First-principles data

Calculations on Pt$_9$CdIn$_2$ intermetallic (space group P$\bar{3}$m1) with DFT-HSE06 yield an electronic density of states near the Fermi level (within about 0.4 eV) of 0.594 states/eV per atom.
With SevenNet-0 (machine-learned potential), we obtain for RhZnAl$_4$ intermetallic (space group I4$_1$/amd) an atomic volume of 17.9 Å³ per atom.
With SevenNet-0+D3(BJ) (machine-learned potential), we obtain for SbAs3O4F4 (space group P1) (remark: without LO-TO splitting) a highest optical phonon frequency at Γ of 717 cm^-1.
With DFT (LDA), we obtain for Ta$_3$Co$_5$ intermetallic (space group Cmmm) an electronic density of states near the Fermi level (within about 0.4 eV) of 0.930 states/eV per atom.
Calculations on VFe$_3$ intermetallic (space group Pm$\bar{3}$m) (+1% uniaxial strain along [111]) with r²SCAN+SOC (remark: doubtful) yield an electronic density of states near the Fermi level (within about 0.2 eV) of 0.799 states/eV per atom, a largest local magnetic moment (spin contribution) of 2.362 Bohr magnetons and a largest magnitude of the atomic orbital moment μ$_L$ of 0.062 Bohr magnetons.
Calculations on CuPt-ordered GaAs$_{0.5}$Sb$_{0.5}$ (space group R3m) with DFT-r2SCAN yield a formation energy of -0.30 eV per atom.
Calculations on Rh2Cu3 (space group R-3m) with optB88-vdW yield a formation energy of 0.23 eV per atom.
With DFT (LDA), we obtain for C11b Ti$_2$Pd an atomic volume of 15.1 Å³ per atom. In the lab, it shows a volume of 16.00 Å³/atom (diffraction).
With mBEEF, we obtain for TiV$_2$Ru intermetallic (space group F$\bar{4}$3m) a calculated band gap of 0.00 eV.
Calculations on ScNiAl$_2$ intermetallic (space group Cmcm) with PET-OMAD-S (machine-learned potential) yield a bulk elastic modulus of 103 GPa.
Calculations on ordered In$_{0.5}$Ga$_{0.5}$As$_{0.75}$Sb$_{0.25}$ (space group Amm2) with r²SCAN+SOC yield a formation energy of -0.33 eV per atom.
Calculations on AgPbTeF (space group P4/nmm) with DFT-r2SCAN yield a lowest optical phonon frequency at Γ (imaginary shown as negative) of 26.78 cm^-1, a one-third of the trace of the high-frequency dielectric tensor of 9.932 and a n$_∞$ (orientational average) of 3.151.